Y2Cr2C3 (C2/m), -1% biaxial strain in the (001) plane by r2SCAN => density of states within about 0.2 eV of the Fermi level 0.609 states/eV per atom, energy relative to the unstrained cell 2.286 meV/atom, mean in-plane stress, positive in tension -2.842 GPa
orthorhombic Rh2NiCuAl4 (Amm2), at 20 GPa by HSE06 => calculated band gap 0.00 eV
Zr4Ir4Si3Ge (Pm) by HSE06 => calculated band gap 0.00 eV
tetragonal RhCuAl2 (P4/mmm) by optB86b-vdW+SOC => density of states within about 0.2 eV of the Fermi level 0.294 states/eV per atom
rhombohedral CrSiSe3 (R-3) by r²SCAN+rVV10 => formation energy -0.66 eV per atom
monoclinic scandium oxide fluoride (P21/c), +1% biaxial strain in the (001) plane by r2SCAN => calculated smallest direct gap 5.059 eV
trigonal InGa3PAs3 (P3m1) by PET-OMat-S (machine-learned potential) => volume 24.5 Å³ per atom
L12 Pd3Sn (Pm-3m), +3% biaxial strain in the (111) plane by PBEsol (remark: doubtful: two programs disagree under PBEsol) => refractive index at 193 nm 1.349
cubic PdAgZnAl (P-43m) by PBEsol => density of states within about 0.4 eV of the Fermi level 0.283 states/eV per atom, shear modulus (Hill average) 42.60 GPa, Young's modulus (Hill average) 115.8 GPa, highest zone-centre vibration of the computed cell 275.3 cm⁻¹, energy relative to the F-43m order -8.175 meV/atom, Poisson's ratio (Hill average) 0.360
rhombohedral CsSrCaO6I (R3) by r2SCAN => mean electron effective mass 0.66 electron masses
hexagonal Zr3O (P6322), at 10 GPa by PBEsol => volume 16.4 Å³ per atom [measured: Zr3O (R-3c) at ambient pressure: volume 17.83 Å³/atom (diffraction)]
tetragonal BaLa5S8 (I-4) by HSE06 => calculated band gap 0.00 eV
monoclinic MgTiGe2O7 (C2) by r2SCAN (remark: doubtful) => mean electron effective mass 2.42 electron masses
trigonal Ba2MnZnO2SeS (P3m1) by PBEsol (remark: doubtful: a reported test of magnetic order or of stability may not show what is said of it) => net magnetic moment 0.62 μB per atom
tetragonal Mn4CoAl5 (P4/mmm), +1% biaxial strain in the (001) plane, other dimensions held by WC => density of states within about 0.2 eV of the Fermi level 0.495 states/eV per atom, spin polarisation near the Fermi level -31.79 %, largest spin moment on one atom 2.443 μB
rhombohedral Li2SiSO6 (R3) by HSE06 => density 3.386 g/cm³, mean distance to the nearest neighbour 1.726 Å, lattice constant a 4.543 Å, lattice constant c 13.99 Å, mean distance from the S site to its 6 nearest neighbours 1.661 Å